## GaInP2 (R-3m), O_{P} center, 1 in 14
DFT (PBE) results
lattice parameter a: 3.765 Å
lattice parameter c: 18.64 Å
mean dopant–neighbour distance over the 6 closest atoms: 2.674 Å
change in average atomic volume: -0.452 %

## CdHgTe2 (R3m)
DFT (PBE) results
lattice parameter a: 4.698 Å
lattice parameter c: 22.96 Å

## CrB-type CaSi
DFT (PBEsol) results
lattice parameter a: 4.473 Å
unit-cell edge length b: 10.65 Å
lattice parameter c: 3.862 Å
crystallographic density Dx: 2.461 g/cm3
average nearest-neighbor distance ⟨dNN⟩: 2.739 Å
separation of the closest pair of atoms: 2.430 Å
expt.: a = 4.59, b = 10.795, c = 3.91 Å (diffraction, on the paper's own axes), density = 2.39 g/cm³ (orthorhombic, 298 K)

## PtSrAs (P63/mmc), Ge_{As} center, 1 in 8
DFT (PBE) results
lattice parameter a: 4.302 Å
lattice parameter c: 9.052 Å
mean dopant–neighbour distance over the 3 closest atoms: 2.431 Å
change in average atomic volume: -0.071 %

## Hf3WSi8 (Amm2), Zr substituting for Hf (site 2 of 2), 1 in 12
DFT (r2SCAN) results
remark: doubtful: the cells may differ in a second way, such as a distortion that only some of them made, so their differences needn't come from the stated change
lattice parameter a: 7.187 Å
unit-cell edge length b: 3.643 Å
lattice parameter c: 14.35 Å
mean dopant–neighbour distance over the 10 closest atoms: 2.766 Å
change in average atomic volume: 0.074 %

## RuCoNiAl (F-43m)
DFT (PBEsol) results
lattice parameter a: 5.746 Å
crystallographic density Dx: 8.602 g/cm3
average nearest-neighbor distance ⟨dNN⟩: 2.488 Å
separation of the closest pair of atoms: 2.488 Å

## AlGaIr4Be2 (R-3m), Si_{Al} center, 1 in 4
DFT (r2SCAN) results
lattice parameter a: 4.110 Å
lattice parameter c: 20.16 Å
mean dopant–neighbour distance over the 8 closest atoms: 2.476 Å
change in average atomic volume: -0.480 %

## chalcopyrite InCuS2, Ag_{Cu} center, 1 in 8
DFT (PBE) results
lattice parameter a: 5.616 Å
lattice parameter c: 11.29 Å
mean dopant–neighbour distance over the 4 closest atoms: 2.532 Å
change in average atomic volume: 1.722 %

## CuScOS (Pmm2), Zn_{Cu} center, 25% Zn
DFT (PBE) results
lattice parameter a: 3.744 Å
unit-cell edge length b: 4.099 Å
lattice parameter c: 3.963 Å
mean dopant–neighbour distance over the 4 closest atoms: 2.174 Å
change in average atomic volume: 0.923 %

## MgCdTe2 (P3m1)
DFT (PBEsol) results
lattice parameter a: 4.575 Å
lattice parameter c: 7.463 Å
crystallographic density Dx: 4.810 g/cm3
average nearest-neighbor distance ⟨dNN⟩: 2.796 Å
average bond length from Cd to its 4 closest atoms: 2.813 Å

## RhTi2 (I4/mcm), Ag_{Rh} center, 12.5% Ag
DFT (r2SCAN) results
lattice parameter a: 6.086 Å
lattice parameter c: 5.367 Å
mean dopant–neighbour distance over the 10 closest atoms: 2.714 Å
change in average atomic volume: 0.236 %

## Ni2GeSi (P21)
DFT (PBE) results
lattice parameter a: 4.652 Å
unit-cell edge length b: 4.553 Å
lattice parameter c: 4.704 Å
crystallographic density Dx: 7.275 g/cm3
average nearest-neighbor distance ⟨dNN⟩: 2.376 Å
cell angle beta (conventional cell): 91.97 degrees

## Zr2CS MAX phase
DFT (r2SCAN) results
lattice parameter a: 3.427 Å
lattice parameter c: 12.21 Å
expt.: a = 3.4, c = 12.11 Å (hexagonal)

## HgCdSTe (R3m), Cu_{Cd} center, 1 in 7
DFT (PBEsol) results
lattice parameter a: 4.307 Å
lattice parameter c: 21.46 Å
mean dopant–neighbour distance over the 4 closest atoms: 2.450 Å
change in average atomic volume: -2.702 %

## NiPdGeSi (Pm), Al_{Ge} center (next to 2 Ge, 2 Ni and 4 Pd), 1 in 8
DFT (PBEsol) results
lattice parameter a: 5.474 Å
unit-cell edge length b: 3.363 Å
lattice parameter c: 5.986 Å
mean dopant–neighbour distance over the 8 closest atoms: 2.569 Å
change in average atomic volume: -0.248 %

## Ga4TeSe3 (P3m1), Sb_{Te} center, 1 in 4
PBE+D3(BJ) results
lattice parameter a: 3.844 Å
lattice parameter c: 15.97 Å
mean dopant–neighbour distance over the 3 closest atoms: 2.639 Å
change in average atomic volume: -1.154 %

## MnMg3O4 (Pm-3m)
DFT (PBEsol) results
lattice parameter a: 4.262 Å

## zinc-blende MgSe (F-43m), P substituting for Se, 1 in 16
DFT (PBEsol) results
lattice parameter a: 5.932 Å
mean dopant–neighbour distance over the 4 closest atoms: 2.522 Å
change in average atomic volume: -0.195 %

## half-Heusler ScPtSb (F-43m)
DFT (r2SCAN) results
lattice parameter a: 6.357 Å
expt.: a = 6.312 Å (powder)

## W3Ge2Si4 (I4/mmm), Al_{Ge} center, 10% Al
DFT (PBE) results
lattice parameter a: 3.265 Å
lattice parameter c: 24.07 Å
mean dopant–neighbour distance over the 10 closest atoms: 2.683 Å
change in average atomic volume: -0.079 %

## PbHgBa (C2/m)
DFT (PBEsol) results
lattice parameter a: 12.00 Å
unit-cell edge length b: 5.248 Å
lattice parameter c: 8.421 Å
crystallographic density Dx: 9.447 g/cm3
average nearest-neighbor distance ⟨dNN⟩: 3.165 Å
cell angle beta (conventional cell): 133.7 degrees

## Zn2CdO3 (Cm)
DFT (PBEsol) results
lattice parameter a: 12.16 Å
unit-cell edge length b: 3.330 Å
lattice parameter c: 8.062 Å

## Ti2Hf3N5 (C2/m)
DFT (PBE) results
lattice parameter a: 10.42 Å
unit-cell edge length b: 3.150 Å
lattice parameter c: 7.695 Å

## fluorite-type CoSi2 (Fm-3m), Zn substituting for Co, 1 in 8
DFT (PBE) results
lattice parameter a: 5.405 Å
mean dopant–neighbour distance over the 8 closest atoms: 2.472 Å
change in average atomic volume: 2.577 %